Calculated properties

Task: estimate the MS-PBEl result for Sn2FeLa (Cmcm, no. 63) (remark: doubtful: it includes the strain energy of another functional's geometry).
Answer: formation energy -0.44 eV/atom

When unstrained AgInS2 (chalcopyrite, I-42d) is measured, the band gap is 1.9 eV (direct, at unspecified low temperature, electroreflectance).
Q: What does DFT-PBEsol give for chalcopyrite AgInS2 (I-42d) (-0.5% uniaxial strain along [110])?
A: The theoretical band gap is 0.26 eV.

Task: estimate the PBEsol+DMFT result for CdCoFe (P63/mmc, no. 194).
Answer: largest lasting moment of a d shell in the paramagnet 2.551 μB and largest instantaneous moment of a d shell 2.727 μB

Task: estimate the PET-OMAD-S (machine-learned potential) result for InAl5NP3As2 (Pm, no. 6).
Answer: lowest optical phonon at the zone centre (negative if imaginary) 62.01 cm⁻¹

Q: What does B3LYP give for AlIn3Sb4 (Amm2, no. 38)?
A: The theoretical smallest direct gap is 0.948 eV.

Q: What does DFT-r2SCAN give for Zn3Pb2STe4 (R3m, no. 160)?
A: The theoretical band gap is 0.48 eV.

Q: What does DFT (LDA) give for GaIn4Sb5 (I-4, no. 82)?
A: The elastic constant C44 is 31.57 GPa, the Poisson's ratio (Hill average) is 0.283, the Vickers hardness (empirical estimate) is 3.680 GPa, the longitudinal speed of sound in a polycrystal is 3.723 km/s, the transverse speed of sound in a polycrystal is 2.047 km/s and the elastic Debye temperature is 212.9 K.

Task: estimate the DFT-r2SCAN result for AlCo5 (P-62m, no. 189) (external pressure of 8 GPa) (remark: doubtful).
Answer: volume 10.7 Å³/atom

Task: estimate the DFT-r2SCAN result for Rh4Co (I4/m, no. 87) (cell parameters taken from IrRh4).
Answer: mean distance to the nearest neighbour 2.667 Å and mean distance from the Co site to its 12 nearest neighbours 2.686 Å

Experiment gives unstrained SiO2 (P42/mnm) an optical gap of 8.75 eV (single crystal, 290 K, optical absorption threshold).
Q: What does MS-B86bl give for orthorhombic tridymite (silica) (C2221, no. 20) (-1% [100] uniaxial strain)?
A: The theoretical smallest direct gap is 6.289 eV.

Task: estimate the SevenNet-l3i5 (machine-learned potential) result for Cu6NiGe (P-6m2, no. 187).
Answer: bulk modulus 163 GPa

Q: What does rVV10 give for COSe (R3m, no. 160) (biaxially strained by +1.5% in the (10-10) plane) (remark: doubtful)?
A: The hole mass (harmonic mean over directions) is 2.138 m_e.

Q: What does DFT-r2SCAN give for AgCu2Al5 (Cm)?
A: The lattice constant a is 8.996 Å, the lattice constant b is 2.806 Å, the lattice constant c is 9.534 Å, the density is 5.204 g/cm³, the mean distance to the nearest neighbour is 2.623 Å and the β of the conventional cell is 101.3 °.

Task: estimate the TM result for IrBaSiO6 (P312, no. 149).
Answer: net magnetic moment 0.29 μB/atom

Task: estimate the DFT-PBEsol result for SnIn2La6Ge (F222, no. 22) (remark: without LO-TO splitting).
Answer: highest zone-center phonon frequency 161 cm-1

Task: estimate the DFT-PBEsol result for InPd2Zr2P (I-42d, no. 122) (+2.25% biaxial strain parallel to (100), zero out-of-plane strain).
Answer: onset of strong absorption (10 per μm) 1.165 eV, reflectance at 589 nm 52.84 %, refractive index at 589 nm 4.635, extinction coefficient at 589 nm 2.750, refractive index at 193 nm 1.484 and extinction coefficient at 193 nm 2.756

Task: estimate the r2SCAN-L result for Sn4TeS7 (P3m1) (+3% biaxial strain in the (0001) plane, other dimensions held).
Answer: mean electron effective mass 0.52 m_e

Q: What does WC give for Rb2ZnCl2Br2 (I4/mmm)?
A: The theoretical band gap is 2.80 eV.

Task: estimate the DFT-r2SCAN result for weberite-type La3TaO7 (Cmcm).
Answer: formation energy -3.71 eV/atom

Q: What does revTPSS give for GeTi4C4Sn (I-4, no. 82) (remark: doubtful: it includes the strain energy of another functional's geometry)?
A: The formation energy is 0.12 eV/atom.

Task: estimate the DFT-HSE06 result for iron antimonate (FeSbO4) (I41md, no. 109) (+2.4% biaxial strain parallel to (001), zero out-of-plane strain).
Answer: theoretical smallest direct gap 2.804 eV, largest spin moment on one atom 4.184 μB, energy relative to the unstrained cell 16.22 meV/atom and mean in-plane stress, positive in tension 9.178 GPa

Q: What does DFT-r2SCAN give for CaRb2H4 (I4/mmm, no. 139)?
A: The theoretical smallest direct gap is 3.778 eV.

Q: What does DFT-HSE06 give for Al2InNP2 (P3m1, no. 156)?
A: The density of states within about 0.4 eV of the Fermi level is 0.035 states/eV per atom.

Q: What does DFT-HSE06 give for Ru3WCu2Ti2 (P4mm, no. 99) (cell parameters taken from Ta2Ti2WRu3)?
A: The density of states within about 0.2 eV of the Fermi level is 0.478 states/eV per atom.

Q: What does r2SCANh give for TiCa4N4 (P-1, no. 2) (-3% [001] uniaxial strain)?
A: The theoretical band gap is 2.55 eV.

Task: estimate the r2SCAN+rVV10 result for C14H10Cl4FeO2S7 (P-1).
Answer: largest spin moment on one atom 3.874 μB

Q: What does RPA@r2SCAN give for BiAlSr2O6 (I4/m, no. 87)?
A: The formation energy is -2.53 eV/atom.

When Eu (Im-3m) is measured, the shear modulus is 7.9 GPa and the Young's modulus is 18.2 GPa (CRC handbook value).
Q: What does HSE12s give for Eu (P63/mmc)?
A: The density of states within about 0.2 eV of the Fermi level is 1.221 states/eV per atom, the spin polarisation near the Fermi level is 39.57 %, the shear modulus (Hill average) is 5.41 GPa, the Young's modulus (Hill average) is 14.01 GPa, the elastic constant C11 is 20.52 GPa and the elastic constant C12 is 12.08 GPa.

Task: estimate the PET-OMat-S (machine-learned potential) result for Cu11Co (C2/m, no. 12).
Answer: formation energy 0.05 eV/atom

Task: estimate the PET-OMat-S (machine-learned potential) result for Tl2SeCl4Br2 (I4/mmm, no. 139).
Answer: formation energy -0.79 eV/atom

Task: estimate the DFT-HSE06 result for SnTiCa2PN3 (Pm, no. 6) (biaxially strained by +2.4% in the (001) plane).
Answer: longest distance from Ca to its first shell of neighbours 2.833 Å

Task: estimate the mBEEF result for IrFeTi2 (P4/mmm, no. 123).
Answer: density of states within about 0.2 eV of the Fermi level 0.521 states/eV per atom, mean Fermi velocity 3.867 10⁵ m/s, spin polarisation near the Fermi level 32.73 % and largest spin moment on one atom 1.596 μB